We ran DFT-PBEsol on cubic InP (space group F-43m) (ε_[110] = -1.2%, uniaxial) and found that its CBM effective mass is 0.05 mₑ. Experiment gives unstrained InP (F-43m) an electron mass of 0.077 m_e (conductivity).
When tetragonal Sc₂GaN₃ (space group I4/mmm) (uniaxially strained by -4.5% along [001], zero transverse strain) is calculated with DFT-PBE, the CBM effective mass is 0.25 mₑ.
When zincblende BP (space group F-43m) (applied [110]–[001] shear of +1.12%) is calculated with DFT-PBEsol (remark: doubtful), the CBM effective mass is 0.31 mₑ. When unstrained BP (zincblende, F-43m) is measured, the electron mass is 0.67 m_e (300 K).
We ran revPBE on zincblende ZnS (space group F-43m) and found that its CBM effective mass is 0.18 mₑ. As measured, it has an electron mass of 0.34 m_e (zincblende, average mass at zone centre).
When zincblende HfC is calculated with DFT (r2SCAN), the CBM effective mass is 0.48 mₑ.
When tetragonal KInTe₂ (space group I4/mcm) is calculated with r2SCAN+rVV10, the CBM effective mass is 0.27 mₑ.
We ran DFT-PBEsol on Zn2STe (space group P3m1) (remark: doubtful: the gap is so narrow that the bands may be inverted) and found that its CBM effective mass is 0.12 mₑ.
When hexagonal ordered Mg₀.₅Zn₀.₅O (space group P-6m2) is calculated with r2SCAN+D3(BJ), the CBM effective mass is 0.27 mₑ.
We ran DFT-PBEsol on cubic Mg₂GeO₄ (space group Fd-3m) (+2.25% equibiaxial strain in (001), other strain components zero) and found that its CBM effective mass is 0.30 mₑ.
When trigonal AlBAs₂ (space group P3m1) is calculated with RPBE (remark: doubtful: the gap is so narrow that the bands may be inverted), the CBM effective mass is 0.09 mₑ.
We ran DFT-PBEsol on NaNbS2 (space group P63/mmc) (-1% uniaxial strain along [0001]) and found that its CBM effective mass is 0.55 mₑ.
When wurtzite AlN (space group P63mc) (+2% biaxial strain in the (0001) plane) is calculated with PBEsol+D3, the CBM effective mass is 0.29 mₑ.
We ran LDA+SOC on half-Heusler LiMgAs and found that its CBM effective mass is 0.30 mₑ.
When trigonal ordered Ge₀.₂₅Si₀.₇₅ (space group P3m1) (ε_[0001] = -1.5%, uniaxial) is calculated with DFT (r2SCAN), the CBM effective mass is 0.28 mₑ.
We ran DFT (LDA) on tetragonal ZrO₂ (space group P4₂/nmc) (ε_[110] = +1%, uniaxial) and found that its CBM effective mass is 0.72 mₑ.
When trigonal SrAlGeH (space group P3m1) ((0001)-plane biaxial strain: +2%) is calculated with DFT-PBEsol, the CBM effective mass is 0.21 mₑ.
When hexagonal La₂O₂S ((0001)-plane biaxial strain: +1.5%) is calculated with DFT-PBEsol, the CBM effective mass is 0.94 mₑ.
When cubic BAs (space group F-43m) (+2.4% biaxial strain in the (111) plane) is calculated with WC, the CBM effective mass is 0.31 mₑ.
We ran WC on zincblende ZnSe and found that its CBM effective mass is 0.09 mₑ. When it is measured, the electron mass is 0.17 m_e.
When AlBPSb (space group P3m1) is calculated with DFT (r2SCAN), the CBM effective mass is 0.27 mₑ.
When rhombohedral ordered Ga₀.₅Al₀.₅N (space group R3m) (at 3 gigapascals) is calculated with GLLB-SC, the CBM effective mass is 0.25 mₑ.
When trigonal CaMg₂Bi₂ (space group P-3m1) (at 2 gigapascals) is calculated with WC, the CBM effective mass is 0.28 mₑ.
When wurtzite CdS is calculated with DFT-PBE, the CBM effective mass is 0.13 mₑ. When it is measured, the electron mass is 0.2 m_e (300 K).
We ran DFT (r2SCAN) on wurtzite BeO (space group P63mc) and found that its CBM effective mass is 0.58 mₑ.
When NaGaTe2 (space group I-42d) is calculated with PBEsol+D3(BJ), the CBM effective mass is 0.19 mₑ.
When Zr2N2S (space group P-3m1) (-1% biaxial strain in the (0001) plane) is calculated with WC, the CBM effective mass is 0.41 mₑ.
We ran DFT (r2SCAN) on tetragonal ordered Sc₀.₅In₀.₅N (space group P4/nmm) and found that its CBM effective mass is 0.35 mₑ.
When zincblende CdTe is calculated with PW91, the CBM effective mass is 0.06 mₑ. In the lab, it shows an electron mass of 0.11 m_e (298 K).
We ran DFT (LDA) on zinc-blende AlAs (space group F-43m) (-2% uniaxial strain along [111]) and found that its CBM effective mass is 0.39 mₑ. When unstrained AlAs (zincblende, F-43m) is measured, the electron mass is 0.35 m_e (X minimum).
We ran DFT-PBEsol on tetragonal GaAl₂N₃ (space group I4/mmm) (uniaxially strained by +3% along [100], zero transverse strain) (remark: doubtful) and found that its CBM effective mass is 0.35 mₑ.
When rhombohedral KN₃ (space group R-3m) is calculated with DFT (r2SCAN), the CBM effective mass is 1.05 mₑ.
When tetragonal CdZn₂SSe₂ (space group I-4m2) is calculated with DFT-PBEsol, the CBM effective mass is 0.10 mₑ.